{"compound": "Y3WO6(BO3)", "space_group": "#173", "method": "r2SCAN", "electron Fröhlich coupling constant": 4.33, "electron polaron binding energy [meV]": 322, "polaron effective mass m*_p (electron) [m_0]": 8.9, "effective LO phonon energy ħω_LO [meV]": 70}
{"compound": "A-type europium(III) oxide", "method": "PBEsol+U", "remark": "without LO-TO splitting", "maximum zone-center phonon frequency (no LO-TO splitting) [cm-1]": 466, "experiment": "Eu2O3 (Ia-3): highest zone-centre phonon = 559 cm⁻¹ (powder, Raman)"}
{"compound": "NbTe3", "space_group": "Cmcm", "method": "r2SCAN", "RMS Fermi speed [×10⁶ m/s]": 0.48, "logarithmic average phonon frequency ω_log [meV]": 11, "Allen–Dynes root-mean-square phonon frequency ω_2 [meV]": 14, "product λ⟨ω²⟩ of electron-phonon coupling strength and mean-square phonon energy [meV²]": 100, "phonon energy at 50% of the integrated e-ph coupling strength λ [meV]": 11, "high-energy cut-off of the phonon spectrum [meV]": 28}
{"compound": "KGaH2", "space_group": "Cmcm", "method": "r2SCAN", "frequency of the most intense IR-active phonon [cm-1]": 1540, "integrated intensity of the strongest infrared absorption band [km/mol]": 1562, "total integrated IR intensity [km/mol]": 4144, "largest ω_LO among the polar modes [cm-1]": 1653}
{"compound": "FrK4F5", "space_group": "#12", "method": "r2SCAN", "square root of the per-axis mean-square displacement (MSD) of Fr at 298 K [Å]": 0.132, "square root of the per-axis mean-square displacement (MSD) of K at 298 K [Å]": 0.135, "square root of the per-axis mean-square displacement (MSD) of F at 298 K [Å]": 0.147}
{"compound": "La2Rh6P", "space_group": "#225", "method": "r2SCAN", "pressure derivative of the highest mode frequency [cm-1/GPa]": 4.2, "Grüneisen parameter γ_i of the highest-wavenumber mode": 1.74, "lowest mode gamma of vibrations at 50 cm-1 or higher": 1.0, "volumetric elastic modulus [GPa]": 157}
{"compound": "SrCaIn4O8", "space_group": "#160", "method": "r2SCAN", "u_rms,∥c(Sr, 298 K) [Å]": 0.088, "r.m.s. amplitude of thermal vibration of Sr transverse to the c-axis at T = 298 K [Å]": 0.088, "u_rms,∥c(Ca, 298 K) [Å]": 0.074, "r.m.s. amplitude of thermal vibration of Ca transverse to the c-axis at T = 298 K [Å]": 0.091, "u_rms,∥c(In, 298 K) [Å]": 0.084, "r.m.s. amplitude of thermal vibration of In transverse to the c-axis at T = 298 K [Å]": 0.075}
{"compound": "Ba2LuRuO6", "space_group": "#225", "method": "r2SCAN", "average on-site force constant of Ba [N/m]": 94, "average on-site force constant of Lu [N/m]": 251, "average on-site force constant of Ru [N/m]": 549, "average on-site force constant of O [N/m]": 168}
{"compound": "Pb3Mg3(TeO6)(PO4)2", "space_group": "#150", "system": "p-type transport", "method": "r²SCAN+SOC", "S at carrier concentration 1e+18 cm⁻³ and T = 600 K [uV/K]": 731, "S at carrier concentration 1e+19 cm⁻³ and T = 600 K [uV/K]": 533, "S at carrier concentration 1e+20 cm⁻³ and T = 600 K [uV/K]": 336, "S at carrier concentration 1e+21 cm⁻³ and T = 600 K [uV/K]": 146}
{"compound": "Al8C3N4", "space_group": "R-3m", "method": "r2SCAN", "phonon cut-off frequency ν_max [cm-1]": 899, "arithmetic mean of the phonon frequencies [cm-1]": 492, "Debye temperature θ_D from the average phonon frequency [K]": 944, "maximum phonon gap width Δω_max [cm-1]": 0, "zero-point energy [meV per atom]": 91.5, "specific heat c_v at 298 K [kJ/(kg K)]": 0.776}
{"compound": "Mn3Cr2Si3O12 garnet", "system": "600 K", "method": "r²SCAN+U", "phonon frequency below which 50% of the heat is carried for a grain size of 100 nm [cm-1]": 68, "phonon frequency below which 90% of the heat is carried for a grain size of 100 nm [cm-1]": 425}
{"compound": "strontium orthoborate (Sr3(BO3)2)", "space_group": "#167", "method": "r2SCAN", "remark": "without LO-TO splitting", "maximum zone-center phonon frequency (no LO-TO splitting) [cm-1]": 1238}